| Compound | Space group | System | Functional | Result | lab value |
|---|---|---|---|---|---|
| monoclinic LiZr3TaN6 | C2 | gap: HSE06, wavelength: 248, period: 100, width: 30, height: 150 | PBEsol with the gap of HSE06, with independent particles | film's refractive index n at 248 nm 2.83; film's extinction coefficient k at 248 nm 1.84 | - |
| monoclinic chromium niobate | C2/m | - | r2SCAN+U | bulk modulus 179 GPa | CrNbO4 (alloy, P42/mnm): bulk modulus = 180 GPa |
| (0 0 1)-oriented alpha-magnesium silver antimonide surface | - | - | DFT (r2SCAN) | ionization potential 4.42 eV | - |
| cubic CsVN2 | Fd-3m | - | DFT (r2SCAN) | density 4.89 g/cm³; energy above competing phases -198 meV/atom; cohesive energy 4.70 eV/atom | - |